Computed values

Compound; Space group; System; observed; Method; Remark; Result
tetragonal Sr3In2O6; I4/mmm, No. 139; -; -; r2SCAN; -; calculated electronic band gap 1.43 eV
orthorhombic ScAl3N4; Amm2, No. 38; ordered C2 structure; -; PET-MAD-S 1.6 (machine-learned potential); -; atomic volume 11.4 Å³/atom
AlGaNAs; Pmm2; Pmm2 order with 44% unlike pairs; -; PBEsol; -; density of states within about 0.4 eV of the Fermi energy 0.166 states/eV per atom
SrMg2P2O8; R-3; on the lattice of SrMg2As2O8; -; mBEEF; -; electron effective mass m* 0.45 m₀
triclinic C16H10HgN4O2; P-1, No. 2; -; -; HSE06+D3(BJ); -; calculated electronic band gap 2.75 eV
Pb4MgSe3Te2; R-3m; -; -; LDA; -; hole effective mass (harmonic mean over directions) 0.140 m₀
Al5PSb4; I-4; -; -; r2SCAN; -; calculated electronic band gap 1.50 eV
WMo6; I4/mmm; -; -; EAM (force field); without LO-TO splitting; highest optical phonon frequency at Γ 247 cm^-1
CaZnPH; P63mc; -; -; r2SCAN; -; calculated electronic band gap 1.19 eV
cubic BaSrFeSbO6; F-43m, No. 216; -; -; mBEEF; -; atomic volume 13.0 Å³/atom
trigonal Cd2EuSb2; P-3m1, No. 164; -; -; PBEsol; -; "density of states within about 0.2 eV of the Fermi energy 0.650 states/eV per atom; spin polarization P close to the Fermi level 92.25 %; largest on-site spin moment 6.609 μB"
monoclinic CdSbS2Cl; C2/m, No. 12; -; -; PBEsol; -; "aggregate shear-wave velocity V_S 2.051 km/s; elastic Debye temperature θ_D 238.9 K"
rhombohedral SiGe4; R-3m, No. 166; -; -; PBEsol; -; formation energy per atom 0.01 eV atom⁻¹
delta3-molybdenum mononitride; -; -; -; PBEsol; -; "C33 794.5 GPa; C44 293.1 GPa; Hill-averaged Poisson ratio 0.235; v_L (polycrystal) 8.557 km/s; aggregate shear-wave velocity V_S 5.034 km/s; elastic Debye temperature θ_D 775.4 K"
orthorhombic CuAgPtNiAl4; Pmmm, No. 47; -; -; HSE12s; -; density of states within about 0.2 eV of the Fermi energy 0.174 states/eV per atom
orthorhombic CrFeH; Pmma, No. 51; -; -; r2SCAN; -; distance from chromium to the furthest atom in its first coordination sphere 1.858 angstrom
hexagonal Zr3CN2; P-6m2, No. 187; -; -; r2SCAN; -; formation energy per atom -1.58 eV atom⁻¹
hexagonal neon (Ne); P63/mmc, No. 194; under 1.5 GPa pressure; -; rVV10; -; "C33 22.94 GPa; C44 4.17 GPa; Hill-averaged Poisson ratio 0.321"
orthorhombic AgTaNbSb3; I212121, No. 24; -; -; PET-OMat-S (machine-learned potential); -; compression modulus 112 GPa
orthorhombic MgSc3Se; Cmcm, No. 63; -; -; PBEsol; -; formation energy per atom -0.60 eV atom⁻¹
InSnCu2; P-6m2; -; -; r2SCAN+SOC; -; density of states within about 0.4 eV of the Fermi energy 0.326 states/eV per atom
V2Cr4C3N3; P3m1; -; -; r2SCAN+rVV10; -; density of states within about 0.4 eV of the Fermi energy 0.369 states/eV per atom
cassiterite (tin(IV) oxide); -; applied [110]–[001] shear of +2.25%; unstrained SnO2 (rutile, P42/mnm): band gap = 3.8 eV (powder, UV-vis-NIR diffuse reflectance); evGW@r2SCAN; -; calculated electronic band gap 3.61 eV
triclinic C10H16N2O8Pd; P1, No. 1; under 1 GPa pressure; -; HSE06; -; calculated electronic band gap 4.36 eV